DFT results

Within PBE, Hf2ZrSiO8 (Amm2) is found to have an atomic volume of 11.2 Å^3/atom.
Within PBE, Al2AsBi (P3m1) is found to have an atomic volume of 28.1 Å^3/atom.
Within revPBE, ordered Ta0.5Nb0.5P (P3m1) is found to have an atomic volume of 19.9 Å^3/atom.
hafnium (Fm-3m) was studied in PBEsol (remark: doubtful), where its atomic volume equals 21.5 Å^3/atom. Experimentally, Hf (P63/mmc) has a volume of 22.35 Å³/atom (diffraction).
CuAlC2O6 (R-3) (+0.75% (0001) biaxial strain) was studied in WC, where its atomic volume equals 9.0 Å^3/atom.
ZrFe6Ge6 (P6/mmm) (-2.4% (11-20) biaxial strain) was studied in PBEsol, where its atomic volume equals 12.7 Å^3/atom. As measured, unstrained ZrFe6Ge6 (P6/mmm) has a volume of 13.59 Å³/atom (diffraction).
GdNi2Si2 (I4/mmm) was studied in PET-OMat-S (machine-learned potential), where its atomic volume equals 15.2 Å^3/atom.
Within GFN1-xTB (tight binding), ordered Ge0.25Si0.75 (R3m) (external pressure of 2 GPa) is found to have an atomic volume of 22.0 Å^3/atom.